Relaxed structures from a DFT study of Ni on Ti's site in TiO2 (P42/mnm)

They can include metastable forms and reference structures, such as a clean host or a free molecule. Learned potentials proposed many of the starting structures, and made any amorphous part.

A periodic cell (1 Ni, 52 O and 25 Ti atoms, charge -4, net moment 4 μB), relaxed in HSE06 with forces of up to 0.14 eV/Å left:
78
Lattice="9.1927 0 -2.9531 0 4.5963 -8.8593 4.5963 9.1927 0" pbc="T T T"
Ti 6.94 6.868 -10.346
O 10.092 8.326 -10.313
O 8.316 10.102 -10.32
Ti 11.517 11.506 -10.344
O 10.077 12.929 -10.319
O 8.242 5.515 -10.231
Ni 0.007 4.603 -8.85
Ti 4.613 4.624 -8.867
Ti 9.175 4.6 -8.901
Ti 9.19 9.23 -8.872
O 6.003 10.612 -8.861
O 1.434 6.043 -8.777
O 5.98 6.022 -8.836
O 10.595 6.005 -8.832
O 3.222 7.819 -8.775
O 7.784 7.81 -8.85
Ti 4.578 9.167 -8.824
O 10.586 10.603 -8.796
O 7.781 12.392 -8.842
O 12.398 12.402 -8.788
O 5.49 3.718 -7.37
O 3.71 5.497 -7.352
O 8.294 5.511 -7.366
Ti 2.275 6.864 -7.405
Ti 6.916 6.909 -7.372
Ti 11.491 6.9 -7.378
O 5.52 8.301 -7.371
O 10.088 8.299 -7.367
O 3.756 10.07 -7.364
O 8.298 10.075 -7.367
O 12.898 10.091 -7.386
Ti 6.847 11.539 -7.37
Ti 11.505 11.491 -7.392
O 0.918 3.653 -7.276
O 3.218 3.188 -5.904
O 7.779 3.221 -5.904
Ti 4.594 4.573 -5.893
Ti 9.218 4.611 -5.921
O 6.012 6.008 -5.899
O 10.593 5.996 -5.927
O 3.206 7.804 -5.863
O 7.79 7.793 -5.89
Ti 4.581 9.18 -5.875
Ti 9.195 9.221 -5.907
O 6.024 10.577 -5.892
O 10.582 10.613 -5.893
O 12.883 10.145 -4.52
Ti 2.282 2.297 -4.411
Ti 6.952 2.269 -4.435
O 0.901 3.705 -4.408
O 5.5 3.723 -4.429
O 10.044 3.733 -4.429
O 3.711 5.498 -4.427
O 8.281 5.5 -4.424
Ti 6.877 6.885 -4.425
Ti 11.525 6.94 -4.399
O 5.508 8.285 -4.43
O 10.093 8.303 -4.44
O 8.311 10.083 -4.425
O 1.402 1.395 -3.012
O 6.022 1.406 -2.954
O 3.214 3.194 -3.003
Ti 9.225 4.636 -2.975
O 10.579 5.98 -3.011
O 3.207 7.79 -2.959
O 7.82 7.777 -2.964
O 12.368 7.756 -3.012
O 7.794 3.189 -2.936
Ti 4.594 4.559 -2.931
O 6.017 5.989 -2.947
Ti 4.617 9.204 -2.895
Ti 9.187 9.177 -2.934
O 5.558 8.284 -1.563
O 3.728 0.867 -1.475
Ti 2.287 2.294 -1.456
O 5.482 3.696 -1.474
O 3.707 5.47 -1.481
Ti 6.854 6.935 -1.46

A periodic cell (1 Ni, 52 O and 25 Ti atoms, charge +1, net moment 3 μB), relaxed in HSE06 with forces of up to 0.14 eV/Å left:
78
Lattice="9.1927 0 -2.9531 0 4.5963 -8.8593 4.5963 9.1927 0" pbc="T T T"
Ni 8.941 4.593 -11.725
O 8.299 5.564 -10.279
Ti 6.924 6.943 -10.328
O 10.09 8.22 -10.343
O 8.322 10.055 -10.322
Ti 11.49 11.467 -10.275
O 10.088 12.892 -10.331
Ti 9.257 4.602 -8.872
Ti 4.601 4.687 -8.876
O 3.079 7.67 -8.869
Ti 4.589 9.245 -8.894
O 5.974 10.635 -8.886
O 10.595 10.581 -8.852
O 12.36 12.394 -8.867
O 5.993 6.01 -8.846
O 10.633 6.019 -8.842
O 7.782 7.793 -8.839
Ti 9.221 9.104 -8.783
O 7.824 12.365 -8.849
O 5.488 3.735 -7.381
O 3.676 5.497 -7.389
O 8.288 5.5 -7.361
Ti 6.883 6.856 -7.353
O 5.467 8.289 -7.391
O 10.097 8.284 -7.355
O 3.689 10.052 -7.38
O 8.301 10.052 -7.402
O 12.88 10.116 -7.395
Ti 6.847 11.6 -7.433
Ti 11.408 11.569 -7.386
O 0.883 3.675 -7.304
Ti 11.446 6.826 -7.239
Ti 2.457 7.029 -7.177
O 3.209 3.198 -5.934
O 7.761 3.205 -5.917
Ti 4.57 4.576 -5.88
Ti 9.065 4.586 -5.901
O 5.989 6.019 -5.89
O 10.586 5.979 -5.88
O 7.765 7.793 -5.887
Ti 4.72 9.235 -5.948
Ti 9.141 9.287 -5.897
O 6.023 10.581 -5.926
O 10.546 10.637 -5.923
O 3.231 7.818 -5.832
Ti 2.264 2.318 -4.454
O 12.787 10.108 -4.495
Ti 6.889 2.246 -4.401
O 10.062 3.622 -4.412
O 0.894 3.725 -4.435
O 5.473 3.74 -4.416
O 3.697 5.488 -4.407
O 8.3 5.46 -4.412
Ti 11.455 6.909 -4.357
Ti 6.874 6.983 -4.432
O 5.486 8.319 -4.415
O 10.095 8.301 -4.438
O 8.303 10.089 -4.422
O 1.389 1.44 -3.051
O 3.191 3.176 -2.971
Ti 9.264 4.527 -2.988
Ti 4.683 4.677 -2.957
O 12.369 7.718 -2.954
Ti 9.25 9.163 -2.952
Ti 4.449 9.302 -3.029
O 6.005 1.408 -2.937
O 7.768 3.196 -2.946
O 10.581 5.968 -2.94
O 5.967 6.071 -2.891
O 3.237 7.765 -2.911
O 7.805 7.776 -2.945
Ti 2.364 2.326 -1.61
O 3.758 0.907 -1.506
O 5.472 3.714 -1.458
O 3.666 5.447 -1.46
Ti 7.098 6.779 -1.46
O 5.685 8.688 -1.359
O 1.433 0.621 -0.595

A periodic cell (1 Ni, 52 O and 25 Ti atoms, charge -4, net moment 4 μB), relaxed in DD-RSH-CAM with forces of up to 0.19 eV/Å left:
78
Lattice="9.1927 0 -2.9531 0 4.5963 -8.8593 4.5963 9.1927 0" pbc="T T T"
Ni 13.785 13.784 -11.81
Ti 6.945 6.855 -10.356
O 10.087 8.319 -10.316
O 8.319 10.091 -10.326
Ti 11.506 11.502 -10.342
O 10.032 12.953 -10.316
O 8.225 5.499 -10.226
O 10.566 5.975 -8.953
Ti 4.606 4.624 -8.854
Ti 9.191 4.592 -8.907
O 1.461 6.061 -8.861
O 3.216 7.818 -8.879
Ti 9.203 9.233 -8.851
O 6.019 10.616 -8.864
O 5.981 6.022 -8.827
O 7.79 7.794 -8.848
Ti 4.609 9.174 -8.841
O 10.582 10.588 -8.794
O 7.773 12.403 -8.841
O 12.4 12.402 -8.746
O 5.473 3.716 -7.381
O 3.709 5.496 -7.362
O 8.312 5.517 -7.356
Ti 2.273 6.878 -7.354
Ti 6.933 6.904 -7.384
O 5.538 8.303 -7.39
O 10.07 8.315 -7.365
O 3.787 10.056 -7.384
O 8.294 10.082 -7.368
O 12.905 10.071 -7.389
Ti 6.848 11.527 -7.358
Ti 11.521 11.512 -7.391
O 0.908 3.63 -7.274
O 3.24 7.824 -5.994
O 3.214 3.194 -5.892
O 7.762 3.2 -5.906
Ti 4.596 4.585 -5.883
Ti 9.251 4.651 -5.909
O 6.009 6.006 -5.905
O 7.791 7.787 -5.89
Ti 4.568 9.164 -5.905
Ti 9.207 9.224 -5.903
O 6.041 10.597 -5.868
O 10.575 10.604 -5.889
O 10.558 5.966 -5.821
O 12.879 10.15 -4.528
Ti 2.288 2.297 -4.394
Ti 6.962 2.278 -4.438
O 0.915 3.716 -4.399
O 5.498 3.715 -4.432
O 10.066 3.683 -4.426
O 3.725 5.483 -4.428
O 8.273 5.468 -4.418
Ti 2.3 6.893 -4.429
Ti 6.87 6.898 -4.423
Ti 11.531 6.921 -4.411
O 5.501 8.282 -4.432
O 10.07 8.323 -4.427
O 8.301 10.096 -4.414
O 1.426 1.425 -2.953
O 3.217 3.211 -2.953
O 6.021 5.996 -2.951
O 10.554 5.954 -3.019
O 12.333 7.741 -2.996
O 7.815 7.777 -2.967
O 6.008 1.4 -2.949
O 7.791 3.163 -2.937
Ti 4.607 4.564 -2.937
Ti 9.22 4.666 -2.947
O 3.225 7.822 -2.869
Ti 4.568 9.171 -2.897
Ti 9.194 9.192 -2.936
O 5.565 8.28 -1.573
O 3.692 0.913 -1.474
O 5.502 3.707 -1.478
O 3.736 5.483 -1.483
Ti 6.854 6.959 -1.46
Ti 2.266 2.302 -1.428

A periodic cell (1 Ni, 52 O and 25 Ti atoms, charge +1, net moment 3 μB), relaxed in DD-RSH-CAM with forces of up to 0.14 eV/Å left:
78
Lattice="9.1927 0 -2.9531 0 4.5963 -8.8593 4.5963 9.1927 0" pbc="T T T"
O 8.299 5.547 -10.293
Ti 6.94 6.911 -10.327
O 10.097 8.227 -10.333
O 8.331 10.049 -10.323
Ti 11.484 11.461 -10.275
O 10.081 12.891 -10.326
Ti 9.243 4.617 -8.878
Ti 4.606 4.681 -8.873
O 3.066 7.651 -8.863
Ti 4.616 9.251 -8.892
O 5.984 10.636 -8.89
O 7.816 12.364 -8.853
O 12.356 12.388 -8.863
O 5.991 6.014 -8.839
O 10.638 6.023 -8.84
O 7.784 7.786 -8.838
Ti 9.217 9.109 -8.782
O 10.593 10.582 -8.845
O 5.484 3.737 -7.378
O 3.682 5.501 -7.379
O 8.29 5.497 -7.356
O 5.469 8.299 -7.388
O 10.095 8.283 -7.355
O 8.309 10.048 -7.393
O 3.697 10.058 -7.381
O 12.887 10.117 -7.397
Ti 6.836 11.615 -7.426
Ti 11.411 11.565 -7.387
O 0.872 3.685 -7.311
Ti 11.46 6.836 -7.255
Ti 6.885 6.863 -7.35
Ti 2.452 7.027 -7.179
O 3.199 3.202 -5.934
O 7.761 3.206 -5.918
Ti 4.569 4.584 -5.878
Ti 9.084 4.578 -5.905
O 5.99 6.019 -5.887
O 10.596 5.992 -5.882
O 7.76 7.793 -5.883
Ti 4.71 9.244 -5.948
Ti 9.148 9.278 -5.895
O 6.02 10.593 -5.929
O 10.546 10.64 -5.92
O 3.232 7.818 -5.84
Ti 2.263 2.326 -4.453
O 12.77 10.1 -4.505
Ti 6.88 2.26 -4.408
O 10.068 3.626 -4.416
O 0.89 3.727 -4.438
O 5.469 3.739 -4.414
O 3.699 5.49 -4.404
O 8.31 5.454 -4.414
Ti 11.445 6.898 -4.36
Ti 6.867 6.974 -4.429
O 5.483 8.328 -4.418
O 10.095 8.298 -4.429
O 8.306 10.084 -4.424
O 1.386 1.445 -3.051
O 3.186 3.165 -2.967
Ti 9.265 4.521 -2.991
Ti 9.245 9.172 -2.953
Ti 4.458 9.307 -3.029
O 6.01 1.407 -2.942
O 7.772 3.187 -2.945
Ti 4.675 4.666 -2.945
O 10.583 5.964 -2.938
O 5.98 6.059 -2.891
O 12.355 7.718 -2.938
O 3.227 7.768 -2.909
O 7.809 7.767 -2.947
Ni 13.529 9.169 -2.914
Ti 2.364 2.305 -1.6
O 3.765 0.903 -1.51
O 5.478 3.718 -1.458
O 3.678 5.45 -1.456
Ti 7.115 6.775 -1.465
O 5.662 8.71 -1.361
O 1.409 0.657 -0.592

A periodic cell (52 O and 26 Ti atoms), relaxed in DD-RSH-CAM with forces of up to 0.13 eV/Å left:
78
Lattice="9.1927 0 -2.9531 0 4.5963 -8.8593 4.5963 9.1927 0" pbc="T T T"
O 8.307 5.478 -10.334
Ti 6.941 6.883 -10.342
O 10.09 8.292 -10.335
O 8.31 10.075 -10.34
Ti 11.495 11.535 -10.341
O 10.089 12.892 -10.334
Ti 0.09 4.589 -8.869
Ti 4.632 4.626 -8.859
Ti 9.209 4.613 -8.877
O 1.412 5.987 -8.865
O 6.007 5.993 -8.859
O 10.605 5.988 -8.859
O 3.194 7.772 -8.863
O 7.79 7.773 -8.861
Ti 4.639 9.216 -8.87
Ti 9.245 9.169 -8.857
O 6.012 10.586 -8.863
O 10.605 10.587 -8.857
O 7.794 12.364 -8.862
O 12.378 12.37 -8.864
O 0.894 3.699 -7.389
O 5.491 3.697 -7.383
O 3.715 5.483 -7.385
O 8.31 5.472 -7.388
Ti 2.349 6.898 -7.375
Ti 6.885 6.921 -7.375
O 5.492 8.293 -7.386
O 10.087 8.288 -7.387
O 3.714 10.072 -7.381
O 8.307 10.073 -7.384
O 12.903 10.071 -7.386
Ti 6.949 11.467 -7.379
Ti 11.486 11.479 -7.387
O 3.195 3.179 -5.912
O 7.786 3.179 -5.911
Ti 4.6 4.563 -5.896
Ti 9.143 4.599 -5.908
O 6.009 6 -5.906
O 10.605 5.995 -5.916
O 3.193 7.774 -5.918
O 7.786 7.776 -5.912
Ti 4.574 9.217 -5.915
Ti 9.192 9.183 -5.889
O 6.008 10.591 -5.907
O 10.605 10.589 -5.906
Ti 2.239 2.307 -4.416
Ti 6.914 2.259 -4.421
O 0.895 3.688 -4.436
O 5.487 3.697 -4.434
O 10.089 3.694 -4.431
O 3.709 5.475 -4.432
O 8.312 5.467 -4.433
Ti 2.294 6.852 -4.412
Ti 6.847 6.902 -4.428
Ti 11.507 6.885 -4.42
O 5.49 8.287 -4.429
O 10.087 8.293 -4.435
O 8.313 10.065 -4.431
O 12.903 10.071 -4.436
O 1.409 1.399 -2.958
O 6.013 1.399 -2.956
O 3.19 3.176 -2.952
O 7.787 3.171 -2.954
Ti 4.612 4.577 -2.951
Ti 9.234 4.594 -2.975
O 6.01 5.994 -2.958
O 10.602 5.99 -2.957
O 3.192 7.771 -2.959
O 7.792 7.774 -2.955
O 12.378 7.765 -2.958
Ti 9.179 9.195 -2.966
Ti 4.591 9.17 -2.945
O 3.716 0.885 -1.481
Ti 2.315 2.311 -1.474
O 5.49 3.704 -1.479
O 3.709 5.478 -1.48
Ti 6.969 6.854 -1.472
O 5.488 8.301 -1.481

A periodic cell (1 Ni, 52 O and 25 Ti atoms, charge +2), relaxed in HSE06 with forces of up to 0.19 eV/Å left:
78
Lattice="9.1927 0 -2.9531 0 4.5963 -8.8593 4.5963 9.1927 0" pbc="T T T"
O 8.282 5.509 -10.311
Ti 6.953 6.902 -10.345
O 10.092 8.209 -10.33
O 8.338 10.037 -10.325
Ti 11.448 11.54 -10.271
O 10.066 12.893 -10.318
Ti 4.637 4.711 -8.87
O 10.615 5.981 -8.877
O 3.043 7.644 -8.869
Ti 4.655 9.313 -8.914
O 5.998 10.615 -8.891
O 12.375 12.395 -8.879
Ti 9.151 4.761 -8.806
O 5.984 6.015 -8.844
O 7.794 7.775 -8.846
Ti 9.311 9.053 -8.813
O 10.584 10.578 -8.84
O 7.83 12.353 -8.849
O 5.491 3.738 -7.388
O 3.678 5.492 -7.38
O 8.278 5.511 -7.358
Ti 6.861 6.958 -7.35
O 5.473 8.306 -7.392
O 10.117 8.256 -7.366
O 8.307 10.03 -7.399
O 3.692 10.068 -7.391
O 12.871 10.128 -7.411
Ti 7.096 11.444 -7.405
Ti 11.386 11.574 -7.384
O 5.475 12.801 -7.313
Ti 11.497 6.831 -7.211
Ti 2.474 7.005 -7.191
Ti 4.647 9.281 -5.989
O 3.218 3.186 -5.935
O 7.755 3.212 -5.92
Ti 4.594 4.617 -5.874
O 5.982 6.028 -5.888
O 10.591 5.978 -5.888
O 7.764 7.79 -5.892
O 5.995 10.618 -5.947
O 10.546 10.624 -5.932
Ti 9.057 4.573 -5.846
O 3.241 7.816 -5.846
Ti 9.184 9.226 -5.833
Ti 2.154 2.39 -4.477
O 12.794 10.109 -4.523
Ti 6.886 2.229 -4.406
O 10.057 3.628 -4.43
O 0.875 3.725 -4.436
O 5.484 3.737 -4.422
O 3.704 5.488 -4.421
O 8.307 5.45 -4.395
Ti 6.787 7.019 -4.421
O 5.484 8.335 -4.418
O 10.078 8.285 -4.431
O 8.308 10.064 -4.431
Ti 11.455 6.866 -4.339
O 1.387 1.439 -3.034
O 3.195 3.2 -2.991
Ti 9.251 4.537 -2.997
Ti 4.704 4.629 -2.956
Ti 9.184 9.202 -2.962
Ti 4.443 9.347 -3.047
O 5.999 1.401 -2.944
O 7.777 3.174 -2.946
O 10.579 5.953 -2.938
O 5.975 6.063 -2.895
O 3.24 7.767 -2.911
O 7.781 7.791 -2.929
O 12.301 7.755 -2.935
Ni 13.572 9.113 -2.917
Ti 2.395 2.365 -1.627
O 3.732 0.917 -1.503
O 5.471 3.711 -1.468
O 3.677 5.464 -1.46
Ti 7.131 6.755 -1.471
O 5.674 8.707 -1.263
O 1.415 0.606 -0.523

A periodic cell (1 Ni, 52 O and 25 Ti atoms, charge +1, net moment 1 μB), relaxed in HSE06 with forces of up to 0.23 eV/Å left:
78
Lattice="9.1927 0 -2.9531 0 4.5963 -8.8593 4.5963 9.1927 0" pbc="T T T"
O 8.285 5.51 -10.301
Ti 6.98 6.886 -10.339
O 10.097 8.211 -10.339
O 8.335 10.034 -10.329
Ti 11.495 11.481 -10.265
O 10.068 12.894 -10.321
Ti 9.265 4.622 -8.901
Ti 4.612 4.701 -8.88
O 3.078 7.674 -8.867
Ti 4.617 9.26 -8.926
O 5.985 10.626 -8.896
O 7.826 12.358 -8.856
O 12.35 12.39 -8.86
O 5.985 6.007 -8.841
O 10.63 6.013 -8.843
O 7.792 7.774 -8.847
Ti 9.248 9.081 -8.775
O 10.58 10.579 -8.846
O 5.478 3.739 -7.381
O 3.669 5.5 -7.383
O 8.288 5.498 -7.37
Ti 6.888 6.862 -7.353
O 5.475 8.29 -7.394
O 10.102 8.276 -7.353
O 8.298 10.039 -7.403
O 3.7 10.07 -7.38
O 12.868 10.123 -7.406
Ti 6.88 11.6 -7.431
Ti 11.382 11.582 -7.392
O 0.901 3.642 -7.28
Ti 11.455 6.819 -7.23
Ti 2.461 7.03 -7.181
Ti 4.707 9.236 -5.987
O 3.217 3.19 -5.929
O 7.754 3.213 -5.923
Ti 4.551 4.585 -5.873
Ti 9.042 4.593 -5.902
O 5.989 6.02 -5.888
O 10.59 5.982 -5.88
O 7.761 7.79 -5.885
Ti 9.127 9.302 -5.882
O 6.028 10.572 -5.921
O 10.534 10.634 -5.921
O 3.239 7.824 -5.84
Ti 2.207 2.33 -4.461
O 12.789 10.117 -4.525
Ti 6.89 2.236 -4.405
O 10.066 3.626 -4.426
O 0.891 3.711 -4.437
O 5.48 3.743 -4.419
O 3.699 5.496 -4.412
O 8.308 5.454 -4.406
Ti 6.838 7.003 -4.435
O 5.481 8.323 -4.41
O 10.077 8.292 -4.428
O 8.297 10.083 -4.416
Ti 11.448 6.925 -4.341
Ti 4.424 9.332 -3.056
O 1.392 1.437 -3.032
O 3.198 3.194 -2.983
Ti 9.285 4.524 -2.999
Ti 4.708 4.656 -2.956
Ti 9.231 9.165 -2.951
O 6.003 1.402 -2.943
O 7.777 3.178 -2.946
O 10.585 5.959 -2.937
O 5.976 6.062 -2.89
O 3.231 7.771 -2.903
O 7.786 7.788 -2.929
O 12.317 7.765 -2.926
Ni 13.587 9.135 -2.909
Ti 2.389 2.367 -1.623
O 3.737 0.919 -1.5
O 5.473 3.714 -1.466
O 3.677 5.464 -1.454
Ti 7.132 6.741 -1.464
O 5.675 8.733 -1.261
O 1.416 0.648 -0.544

A periodic cell (1 Ni, 52 O and 25 Ti atoms, net moment 2 μB), relaxed in HSE06 with forces of up to 0.20 eV/Å left:
78
Lattice="9.1927 0 -2.9531 0 4.5963 -8.8593 4.5963 9.1927 0" pbc="T T T"
Ni 13.771 13.768 -11.805
O 8.307 5.481 -10.359
Ti 6.936 6.89 -10.355
O 10.096 8.272 -10.349
O 8.308 10.076 -10.326
Ti 11.514 11.501 -10.319
O 10.073 12.908 -10.327
Ti 4.629 4.641 -8.854
Ti 9.209 4.625 -8.918
O 1.395 5.992 -8.851
O 6.01 5.999 -8.857
O 10.61 6.013 -8.851
O 3.205 7.802 -8.85
O 7.801 7.774 -8.859
O 6.012 10.603 -8.855
O 7.792 12.384 -8.857
O 12.38 12.384 -8.85
Ti 4.611 9.186 -8.844
Ti 9.176 9.2 -8.848
O 10.599 10.586 -8.835
O 0.883 3.714 -7.413
O 5.485 3.712 -7.373
O 3.682 5.508 -7.396
O 8.3 5.482 -7.383
Ti 6.891 6.902 -7.378
O 5.501 8.302 -7.369
O 10.082 8.294 -7.364
O 3.711 10.083 -7.364
O 8.3 10.08 -7.383
O 12.907 10.093 -7.361
Ti 6.888 11.544 -7.421
Ti 11.482 11.48 -7.381
Ti 11.446 6.852 -7.302
Ti 2.389 6.992 -7.27
O 3.182 3.202 -5.916
O 7.798 3.178 -5.895
Ti 4.594 4.58 -5.88
Ti 9.155 4.57 -5.932
O 6.001 6.011 -5.903
O 10.593 5.983 -5.898
O 3.21 7.808 -5.868
O 7.789 7.785 -5.9
Ti 4.621 9.23 -5.861
Ti 9.202 9.214 -5.904
O 5.996 10.608 -5.911
O 10.604 10.589 -5.893
Ti 2.264 2.29 -4.46
Ti 6.926 2.263 -4.403
O 0.894 3.701 -4.439
O 5.491 3.713 -4.435
O 10.096 3.676 -4.41
O 3.712 5.495 -4.421
O 8.301 5.481 -4.431
Ti 6.906 6.913 -4.45
Ti 11.527 6.907 -4.376
O 5.503 8.306 -4.407
O 10.072 8.304 -4.411
O 8.295 10.093 -4.428
O 12.907 10.073 -4.386
O 3.207 3.209 -2.977
O 7.78 3.186 -2.953
Ti 9.219 4.63 -2.951
Ti 9.186 9.181 -2.956
O 1.42 1.424 -2.95
O 5.993 1.414 -2.945
Ti 4.668 4.643 -2.944
O 6.005 6.012 -2.943
O 10.582 5.98 -2.939
O 12.332 7.735 -2.936
O 3.188 7.785 -2.935
O 7.785 7.795 -2.943
Ti 4.615 9.2 -2.881
Ti 2.385 2.402 -1.558
O 5.497 3.709 -1.47
O 3.714 5.487 -1.467
Ti 6.888 6.933 -1.461
O 3.679 0.912 -1.447
O 5.49 8.306 -1.442

A periodic cell (1 Ni, 52 O and 25 Ti atoms, charge -1, net moment 1 μB), relaxed in HSE06 with forces of up to 0.11 eV/Å left:
78
Lattice="9.1927 0 -2.9531 0 4.5963 -8.8593 4.5963 9.1927 0" pbc="T T T"
O 8.314 5.476 -10.37
Ti 6.923 6.87 -10.354
Ti 11.518 11.497 -10.358
O 10.087 8.305 -10.334
O 8.295 10.086 -10.333
O 10.08 12.891 -10.336
Ni 0.002 4.596 -8.859
Ti 4.612 4.599 -8.859
Ti 9.196 4.583 -8.935
O 6.015 5.992 -8.866
O 10.602 6.002 -8.863
O 1.457 6.051 -8.859
O 3.212 7.807 -8.859
O 7.797 7.773 -8.865
Ti 9.209 9.219 -8.87
O 6.006 10.599 -8.857
O 7.793 12.384 -8.859
O 12.385 12.38 -8.862
Ti 4.6 9.163 -8.844
O 10.593 10.588 -8.841
O 0.883 3.711 -7.414
O 5.494 3.701 -7.38
O 3.717 5.494 -7.383
O 8.296 5.487 -7.392
Ti 2.279 6.884 -7.4
Ti 6.926 6.894 -7.391
O 5.497 8.298 -7.379
O 10.085 8.296 -7.379
O 3.707 10.08 -7.375
O 8.296 10.083 -7.38
O 12.9 10.088 -7.371
Ti 6.88 11.497 -7.391
Ti 11.5 11.475 -7.376
O 3.186 3.199 -5.912
O 7.795 3.179 -5.902
Ti 4.607 4.604 -5.903
Ti 9.208 4.613 -5.937
O 6.003 6.003 -5.904
O 10.593 5.993 -5.922
O 3.201 7.796 -5.89
O 7.79 7.786 -5.907
Ti 4.585 9.178 -5.874
Ti 9.189 9.185 -5.909
O 5.998 10.61 -5.909
O 10.607 10.589 -5.9
Ti 2.296 2.313 -4.437
Ti 6.915 2.29 -4.42
O 0.893 3.701 -4.441
O 5.497 3.705 -4.431
O 10.086 3.709 -4.437
O 3.708 5.492 -4.433
O 8.296 5.49 -4.433
Ti 2.303 6.893 -4.429
Ti 6.869 6.896 -4.421
Ti 11.515 6.903 -4.412
O 5.497 8.301 -4.419
O 10.076 8.295 -4.429
O 8.299 10.088 -4.431
O 12.911 10.078 -4.398
O 6.001 1.405 -2.953
O 3.2 3.2 -2.971
O 7.788 3.19 -2.955
Ti 9.194 4.623 -2.967
O 10.582 5.982 -2.952
O 12.336 7.738 -2.953
Ti 9.179 9.188 -2.952
O 1.408 1.409 -2.949
Ti 4.586 4.569 -2.94
O 5.997 6.016 -2.946
O 3.191 7.786 -2.949
O 7.779 7.796 -2.946
Ti 4.601 9.203 -2.875
O 3.713 0.898 -1.476
Ti 2.274 2.292 -1.454
O 5.498 3.703 -1.478
O 3.706 5.484 -1.478
Ti 6.871 6.913 -1.458
O 5.479 8.312 -1.442

A periodic cell (1 Ni, 52 O and 25 Ti atoms, charge +2), relaxed in DD-RSH-CAM with forces of up to 0.11 eV/Å left:
78
Lattice="9.1927 0 -2.9531 0 4.5963 -8.8593 4.5963 9.1927 0" pbc="T T T"
O 8.294 5.489 -10.359
Ti 6.921 6.929 -10.342
O 10.109 8.232 -10.342
O 8.353 10.032 -10.331
Ti 11.484 11.477 -10.26
O 10.063 12.903 -10.322
Ti 9.223 4.628 -8.908
Ti 4.616 4.688 -8.877
O 10.632 6.015 -8.855
O 3.096 7.691 -8.868
O 7.803 7.761 -8.855
Ti 4.551 9.221 -8.904
O 5.999 10.62 -8.898
O 7.819 12.355 -8.854
O 6.001 6.006 -8.848
Ti 9.248 9.08 -8.784
O 10.598 10.589 -8.839
O 12.35 12.389 -8.846
Ti 6.88 11.545 -7.473
O 5.479 3.732 -7.366
O 3.689 5.505 -7.385
O 8.287 5.487 -7.374
Ti 6.884 6.869 -7.36
O 5.478 8.296 -7.386
O 10.093 8.283 -7.353
O 3.701 10.061 -7.381
O 8.298 10.058 -7.401
O 12.881 10.112 -7.382
Ti 11.401 11.575 -7.374
O 5.374 12.888 -7.43
Ti 11.46 6.82 -7.246
Ti 2.466 7.027 -7.178
O 3.159 3.22 -5.955
Ti 4.712 9.223 -5.966
O 7.788 3.169 -5.891
Ti 4.56 4.587 -5.88
Ti 9.072 4.581 -5.915
O 5.997 6.025 -5.885
O 10.6 5.995 -5.871
O 7.761 7.789 -5.885
Ti 9.14 9.287 -5.879
O 5.998 10.613 -5.94
O 10.58 10.613 -5.895
O 3.237 7.819 -5.832
Ti 2.228 2.341 -4.495
O 0.882 3.723 -4.461
Ti 6.884 2.242 -4.38
O 10.081 3.645 -4.425
O 5.477 3.73 -4.422
O 3.709 5.493 -4.406
O 8.313 5.462 -4.417
Ti 11.45 6.941 -4.362
Ti 6.886 6.962 -4.44
O 5.479 8.34 -4.391
O 10.068 8.304 -4.422
O 12.814 10.013 -4.366
O 8.29 10.09 -4.431
Ti 4.464 9.319 -3.058
O 1.388 1.452 -3.017
O 3.193 3.196 -2.995
Ti 9.293 4.533 -2.999
Ti 4.703 4.669 -2.957
O 5.984 1.424 -2.935
O 7.779 3.181 -2.946
O 10.604 5.985 -2.938
O 5.993 6.055 -2.897
O 3.224 7.774 -2.906
O 7.781 7.786 -2.927
O 12.339 7.792 -2.922
Ni 13.602 9.125 -2.909
Ti 9.21 9.168 -2.946
Ti 2.392 2.37 -1.645
O 3.721 0.911 -1.487
O 5.478 3.71 -1.465
O 3.691 5.467 -1.455
Ti 7.129 6.723 -1.469
O 5.652 8.722 -1.219
O 1.363 0.663 -0.509

A periodic cell (1 Ni, 52 O and 25 Ti atoms, charge +2), relaxed in DD-RSH-CAM with forces of up to 0.14 eV/Å left:
78
Lattice="9.1927 0 -2.9531 0 4.5963 -8.8593 4.5963 9.1927 0" pbc="T T T"
Ti 6.927 6.919 -10.333
O 10.092 8.2 -10.31
O 8.345 10.018 -10.321
Ti 11.443 11.513 -10.28
O 10.065 12.893 -10.304
O 8.25 5.565 -10.219
Ti 4.647 4.701 -8.867
O 10.62 5.982 -8.87
O 3.024 7.626 -8.868
Ti 4.656 9.318 -8.909
O 5.999 10.626 -8.885
O 7.828 12.335 -8.854
O 12.362 12.39 -8.877
Ti 9.139 4.778 -8.798
O 5.966 6.033 -8.821
O 7.771 7.808 -8.82
Ti 9.297 9.042 -8.809
O 10.58 10.573 -8.828
O 5.487 3.748 -7.382
O 3.674 5.488 -7.374
O 10.11 8.25 -7.362
O 5.465 8.316 -7.394
O 8.318 10.034 -7.382
O 3.693 10.056 -7.388
O 12.876 10.132 -7.424
Ti 7.092 11.421 -7.405
Ti 11.396 11.569 -7.399
O 0.887 3.659 -7.326
O 8.27 5.519 -7.34
Ti 6.854 6.956 -7.338
Ti 11.491 6.836 -7.221
Ti 2.476 7.008 -7.189
Ti 4.653 9.274 -5.982
O 6.001 10.618 -5.952
O 3.208 3.191 -5.947
O 7.754 3.209 -5.923
Ti 4.587 4.608 -5.872
Ti 9.063 4.561 -5.852
O 5.977 6.038 -5.88
O 10.596 5.978 -5.892
O 7.754 7.795 -5.877
O 10.558 10.62 -5.924
O 3.245 7.815 -5.843
Ti 9.202 9.223 -5.826
Ti 2.146 2.405 -4.488
O 12.813 10.116 -4.526
Ti 6.885 2.242 -4.406
O 10.059 3.622 -4.431
O 0.862 3.734 -4.429
O 5.483 3.741 -4.422
O 8.313 5.437 -4.393
O 3.71 5.492 -4.415
Ti 6.796 7.014 -4.42
O 5.481 8.344 -4.415
O 10.086 8.281 -4.427
O 8.324 10.054 -4.426
Ti 11.443 6.848 -4.339
O 1.39 1.464 -3.055
Ti 4.434 9.35 -3.058
O 3.198 3.205 -3.013
Ti 9.248 4.527 -2.996
Ti 4.694 4.646 -2.959
Ti 9.193 9.198 -2.958
O 6.007 1.405 -2.943
O 7.773 3.172 -2.939
O 10.562 5.931 -2.932
O 5.984 6.06 -2.89
O 12.275 7.686 -2.928
O 3.226 7.773 -2.912
O 7.794 7.774 -2.922
Ni 13.483 9.139 -2.888
Ti 2.403 2.376 -1.654
O 3.749 0.928 -1.509
O 5.465 3.719 -1.463
O 3.676 5.457 -1.464
Ti 7.15 6.735 -1.471
O 5.746 8.73 -1.378
O 1.537 0.553 -0.66
